DFT results

Ti4InN2S in P-6m2
functional: PET-OMat-S (machine-learned potential)
lowest zone-center optical phonon frequency (negative if imaginary): 76.88 1/cm

Al1 Hf1 Ni1 in P$\bar{6}$2m, #189, -1.2% uniaxial deformation along [1$\bar{1}$00]
functional: r2SCAN
lattice constant a: 6.764 Å
lattice parameter c: 3.469 Å
mass density: 9.541 g cm⁻³
average nearest-neighbour interatomic distance: 2.542 Å
shortest Hf–neighbor distance in the first coordination shell: 2.679 Å
longest Hf–neighbour distance in the first coordination sphere: 2.987 Å

Co3 Cu1 Ta1 Ti1 in R3m, #160
functional: PBEsol
lowest zone-center optical phonon frequency (negative if imaginary): -84.00 1/cm

Nb1 Pt2 Se4 Te2 in Cm, #8
functional: r2SCAN+rVV10
D(E) averaged from about 0.2 eV below to about 0.2 eV above E$_{F}$: 0.463 states/eV per atom

C22H14N2 in P21/c, at 3 GPa
functional: HSE06+D3(BJ)
remark: without LO-TO splitting
highest Γ-point phonon frequency: 3599 1/cm

Cu1 Sn1 Zr6 in Pm$\bar{3}$, #200, +1% uniaxial deformation along [111]
functional: PBEsol
average volume per atom: 20.4 Å³ per atom

Cd5 Sc4 Ta1 in P4/mmm, #123
functional: TM
remark: doubtful: the cell isn't fully relaxed
E$_{f}$: -0.10 eV atom⁻¹

Au3 Ba2 O6 Y1 in P4/mmm, #123
functional: r2SCAN
E$_{f}$: -1.74 eV atom⁻¹

Mo1 O2 P1 Sr1 in P4/mmm, #123, at 16 gigapascals
functional: r2SCAN
volume strain ε$_{V}$: -8.619 %

Al1 Ga7 Se6 Te2 in P3m1, #156, at 6 gigapascals
functional: rev-vdW-DF2
average volume per atom: 23.0 Å³ per atom

Dy1 Ni1 Ru1 in Imma, #74, -3.6% isotropic strain within the (100) plane
functional: PBEsol
longest Ni–neighbour distance in the first coordination sphere: 2.534 Å
ε$_{⊥}$ (normal to the (100) plane): 4.079 %

Ag1 In1 S1 Se2 Sr1 in Cmcm, #63
functional: r2SCAN
hole effective mass m$_{h}$* harmonically averaged over directions: 0.720 m_0

Mg2ScAu2Ga2 in R-3m
functional: vdW-DF-cx
D(E) averaged from about 0.2 eV below to about 0.2 eV above E$_{F}$: 0.343 states/eV per atom

Hf1 Se6 Zr5 in P$\bar{6}$2m, #189
functional: r2SCAN+D3(BJ)
D(E) averaged from about 0.4 eV below to about 0.4 eV above E$_{F}$: 0.396 states/eV per atom

Y4HfZr3O14 in R-3m, -3% biaxial strain in the (0001) plane
functional: PBE0@PBE
calculated electronic band gap: 5.22 eV

AuZn2 in Immm
functional: MS-PBEl
average volume per atom: 15.1 Å³ per atom

Ga2 Te5 in I4/m, #87, strained +1.12% in shear between [001] and [100]
functional: HSE06
calculated smallest valence-to-conduction band gap at the same k-point: 1.683 eV
E$_{strain}$: -0.655 meV atom⁻¹
shear stress: 0.164 GPa
measured: Ga2 Te5 (I4/m): smallest direct gap = 1.36 eV (film, optical absorption corrected for scattering)

C$_{15}$H$_{7}$Cl$_{2}$N$_{4}$O$_{2}$ in P2$_{1}$/c, #14
functional: rev-vdW-DF2
hole effective mass m$_{h}$* harmonically averaged over directions: 1.220 m_0

Ag1 F6 Pt1 in R$\bar{3}$, #148
functional: r2SCAN
lattice constant a: 5.065 Å
lattice parameter c: 14.68 Å
mass density: 6.366 g cm⁻³
average nearest-neighbour interatomic distance: 1.977 Å
shortest Ag–neighbor distance in the first coordination shell: 2.267 Å
longest Ag–neighbour distance in the first coordination sphere: 2.267 Å

C$_{12}$H$_{12}$N$_{2}$Te$_{2}$ in P$\bar{1}$, #2
functional: HSE06+D3
average volume per atom: 11.7 Å³ per atom
measured: volume = 11.63 Å³/atom (93 K, diffraction)

TaPtS3Se in P3m1
functional: vdW-DF3-opt2
E$_{f}$: -0.75 eV atom⁻¹

α-GeTe in R3m, +3% shear strain between [1-100] and [11-20]
functional: PBEsol
E$_{strain}$: 3.197 meV atom⁻¹
shear stress: 1.300 GPa

Ir1 Pt2 Si3 Ti3 in P3m1, #156
functional: MACE-MPA-0 (machine-learned potential)
lowest zone-center optical phonon frequency (negative if imaginary): 46.73 1/cm

Cu2HgPbSeTe3 in Cm
functional: PBEsol
E$_{f}$: -0.10 eV atom⁻¹

Fe3 Mn1 Pb4 in R3, #146
functional: PBEsol
E$_{f}$: 0.55 eV atom⁻¹

Tl2LiAlH6 in Fm-3m
functional: PBEsol
E$_{f}$: 0.02 eV atom⁻¹

Fe2CoAlC in P4/mmm
functional: LDA
remark: doubtful
E$_{f}$: -0.33 eV atom⁻¹

Ag2 Se3 Si1 in Cc, #9
functional: DD-PBE0
calculated electronic band gap: 1.05 eV

Hf1 Nb2 Pd15 Si3 in Cmmm, #65, +1.6% uniaxial deformation along [010]
functional: r2SCAN
longest Si–neighbour distance in the first coordination sphere: 2.461 Å
average lateral strain: -0.538 %

Cs2SrTe2 in Ibam
functional: HSE06
average volume per atom: 54.7 Å³ per atom

Co1 Fe4 Mn3 in P2/m, #10
functional: PBEsol
magnetic moment per atom: 1.66 μB per atom

Rb2K2Mg2SnSi in Amm2
functional: MACE-MPA-0 (machine-learned potential)
bulk modulus B$_{0}$: 12 GPa